Calculated properties

Within DFT-PBE, YCd4SbO4 in P4/mmm (at 2.5 GPa) is found to have a mean atomic volume of 17.9 A^3/atom.
ZrSi4GeN8 in I-4, #82 (+1.6% biaxial strain parallel to (001)) was studied in MACE-MPA-0 (machine-learned potential), where its mean atomic volume equals 11.1 A^3/atom.
Experimentally, BaSb2O6 (P-31m) has a volume of 15.59 Å³/atom (294 K, diffraction). barium metaantimonate (BaSb2O6) in P-31m, #162 was studied in DFT-r2SCAN, where its mean atomic volume equals 15.8 A^3/atom.
Within DFT-PBEsol, CuV2O6 in P-1 (-0.75% biaxial strain in the (010) plane) is found to have a mean atomic volume of 12.3 A^3/atom.
In the lab, unstrained PbZrO3 (Amm2) shows a volume of 14.36 Å³/atom (diffraction). lead zirconium oxide (PbZrO3) in Amm2, #38 (-1.6% biaxial strain parallel to (001)) was studied in LAK, where its mean atomic volume equals 14.9 A^3/atom.
Within DFT-PBEsol, W3Ge2Si4 in Fmm2, #42 is found to have a mean atomic volume of 13.9 A^3/atom.
Measurements on unstrained Ti3La4O12 (R-3) find a volume of 12.33 Å³/atom (diffraction). Within DFT-PBEsol, Ti3La4O12 in R-3, #148 (-2.25% biaxial strain parallel to (0001)) is found to have a mean atomic volume of 11.7 A^3/atom.
Within DFT-PBE, Ni3AuAl in P213 is found to have a mean atomic volume of 13.2 A^3/atom.
When ZnAu3 (Cmce) is measured, the volume is 16.26 Å³/atom (diffraction). Within DFT-PBEsol, ZnAu3 in Pm-3m, #221 is found to have a mean atomic volume of 16.3 A^3/atom.
Within DFT-PBE, FeLaSi in P4/nmm, #129 (-1% uniaxial deformation along [110]) is found to have a mean atomic volume of 20.3 A^3/atom.
Experiment gives unstrained HfSiSe (P4/nmm) a volume of 18.27 Å³/atom (diffraction). hafnium silicon selenide (HfSiSe) in P4/nmm, #129 (+1% biaxial strain parallel to (001)) was studied in PET-OMat-S (machine-learned potential), where its mean atomic volume equals 18.4 A^3/atom.
Within PBE+U, Pt2CoMnO6 in Cmmm, #65 is found to have a mean atomic volume of 11.6 A^3/atom.
PbTi2C MAX phase (+1.5% biaxial strain parallel to (0001)) was studied in DFT-PBEsol, where its mean atomic volume equals 15.5 A^3/atom.
Within revPBE, Ti5C2N3 in C2/m, #12 is found to have a mean atomic volume of 10.0 A^3/atom.
In5P2Sb3 in Imm2, #44 (+1% uniaxial deformation along [010]) was studied in DFT-PBEsol, where its mean atomic volume equals 30.7 A^3/atom.
Within vdW-DF-cx, AlGaSc2O6 in Cm, #8 is found to have a mean atomic volume of 11.1 A^3/atom.